[MACE-MPA-0 (machine-learned potential)] In6S7 (space group P21/m), +1.5% biaxial strain in the (001) plane: volume = 24.4 Å³ per atom [observed: unstrained In6S7 (P21/m): volume = 22.86 Å³/atom (diffraction)]
[WC] Cd₆Si₂NF (space group Fm-3m, no. 225): volume = 18.8 Å³ per atom
[PBEsol] V6CrGe (space group Pm-3), +2.4% uniaxial strain along [001]: volume = 12.9 Å³ per atom
[PBEsol] Zr₄V₂Ge₅ (space group Ibam, no. 72): volume = 16.8 Å³ per atom
[r2SCAN] Z-phase NbCrN, -0.8% equibiaxial strain in (100): volume = 11.0 Å³ per atom [observed: unstrained NbCrN (P4/nmm): volume = 11.36 Å³/atom (diffraction)]
[SevenNet-l3i5 (machine-learned potential)] Pt₃Au₃NiSn (space group Amm2, no. 38): volume = 16.7 Å³ per atom
[PBEsol] B11 TiAu (space group P4/nmm), +3% biaxial strain in the (110) plane: volume = 17.0 Å³ per atom [observed: unstrained TiAu (Pm-3m): volume = 17.23 Å³/atom (diffraction)]
[r2SCAN] LuBiC₃N₆ (space group R3, no. 146), +1% equibiaxial strain in (0001): volume = 16.5 Å³ per atom
[r2SCAN] Na₃TaF₈ (space group C2/c, no. 15), +1% equibiaxial strain in (100): volume = 12.2 Å³ per atom [observed: unstrained Na3TaF8 (C2/c): volume = 12.28 Å³/atom (153 K, diffraction)]
[r2SCAN] CrB₂ (space group R-3m, no. 166), +2.4% equibiaxial strain in (10-10): volume = 8.1 Å³ per atom [observed: unstrained CrB2 (P6/mmm): volume = 7.82 Å³/atom (diffraction)]
[r2SCAN] In₄Al₂NAs₅ (space group P3m1, no. 156): volume = 24.2 Å³ per atom
[PBEsol] AuCu₂Sn₄ (space group R-3m, no. 166): volume = 20.9 Å³ per atom
[r2SCAN] In₂Al₃N₃P₂ (space group R3m, no. 160), +3% [0001] uniaxial strain: volume = 16.2 Å³ per atom
[LDA] brannerite-type CdV2O6 (space group C2/m): volume = 11.3 Å³ per atom [observed: volume = 12.01 Å³/atom (diffraction)]
[SevenNet-l3i5 (machine-learned potential)] UFe₆Ge₆ (space group P6/mmm, no. 191): volume = 14.2 Å³ per atom
[GFN1-xTB (tight binding)] GeSi5 (space group C222), +3% biaxial strain in the (001) plane: volume = 23.1 Å³ per atom
[r2SCAN] PdGeS (space group Pca2₁, no. 29), +0.75% equibiaxial strain in (010): volume = 17.5 Å³ per atom
[r2SCAN+SOC] Nb₈Sn₃AuC₄ (space group Imm2, no. 44), at 6 gigapascals: volume = 15.2 Å³ per atom
[vdW-DF2] PdPtLiZn (space group I4/mmm, no. 139): volume = 15.2 Å³ per atom
[AM05] Nb₇Ge (space group I4/mmm, no. 139): volume = 17.1 Å³ per atom
[PET-OMAD-S (machine-learned potential)] Mg₃Cd₂ZnTe₆ (space group P-4m2, no. 115): volume = 32.7 Å³ per atom
[HSE06] WCo (space group Pm-3m, no. 221) (remark: not the ground state): volume = 13.6 Å³ per atom
[HSE06] CoNi₃Sn₂ (space group P-3m1, no. 164), -1.2% equibiaxial strain in (0001): volume = 13.1 Å³ per atom
[HSE06] SrAsH (space group R3m), -0.75% biaxial strain in the (0001) plane: volume = 22.2 Å³ per atom